Simulation summary

YNiSb (F-43m)
functional: PBEsol
volume: 21 Å³/atom
measured: volume 20.96 Å³/atom (diffraction)

rock-salt CaSe (No. 225)
functional: r2SCAN
heat of formation: -2.3 eV per atom
measured: formation enthalpy -368.2 kJ/mol (B1, 298.15 K)

rock-salt SnTe
functional: BEEF-vdW
isotropic shear modulus: 25.7 GPa
isotropic Young's modulus: 62.4 GPa
effective isotropic Poisson ratio: 0.216
elastic constant C<sub>11</sub>: 104 GPa
elastic constant C<sub>12</sub>: 3.1 GPa
elastic constant C<sub>13</sub>: 3.1 GPa
measured: shear modulus 20.8 GPa (isotropic average of measured elastic constants), Young's modulus 51.2 GPa (ultrasonic pulse echo), Poisson's ratio 0.3 (ultrasonic pulse echo), C11 109.3 GPa (298 K), C12 7.5 GPa (298 K)

monoclinic B3 Ca5 F1 O9 (No. 8)
functional: PBE+D3
a-axis lattice constant: 8.129 Å
b-axis lattice constant: 16.077 Å
length of lattice vector c: 3.533 Å
angle between the a and c axes: 100.70 °
measured: a = 8.129, b = 16.051, c = 3.539 Å (diffraction structure determination, on the paper's own axes)

tetragonal Co1 Zr2 (No. 140)
functional: PBE+D3
net magnetic moment μ: 0.0 μB per atom

rhombohedral perovskite CsGeCl<sub>3</sub>, on the r2SCAN+rVV10 structure
functional: an optimally tuned hybrid with spin-orbit coupling
calculated bandgap: 3.3 eV

hexagonal As1 Cs3 (No. 185)
functional: PBE
heat of formation: -0.3 eV per atom

monoclinic Ge1 In2 Li2 Se6 (No. 9)
functional: r2SCAN0
calculated bandgap: 3.1 eV
measured: band gap 2.3 eV

rhombohedral Cl3 V1 (No. 148)
functional: r2SCAN+U+rVV10
V spin magnetic moment m<sub>s</sub>: 1.75 μB

α-SnS
functional: PBEsol
electronic dielectric constant: 18.3
measured: electronic permittivity 14 (single crystal, along c, 300 K, oscillator fit to polarised far-infrared reflectivity)

Er2CdS4 (Fd-3m), on the r2SCAN structure
functional: CAM-B3LYP
remark: 4f levels left out
calculated smallest direct band-gap energy E<sub>g</sub>,dir: 4.82 eV
measured: band gap 1.8 eV (spinel)

monoclinic Bi2 Cd1 S4 (No. 12)
functional: PBE
heat of formation: -0.4 eV per atom

alpha-Li<sub>3</sub>BO<sub>3</sub>
functional: r2SCAN0
heat of formation: -2.5 eV per atom

beta-GaS (No. 194)
functional: LAK
bulk modulus B: 44 GPa
measured: bulk modulus 37 GPa

2H-MoSe2 (P63/mmc)
functional: PBE
heat of formation: -0.7 eV per atom
measured: formation enthalpy -234.4 kJ/mol (298 K, fluorine combustion calorimetry)

cubic CsPbCl<sub>3</sub> (No. 221), on the r2SCAN+rVV10 structure
functional: G0W0@r2SCAN
calculated smallest direct band-gap energy E<sub>g</sub>,dir: 3.84 eV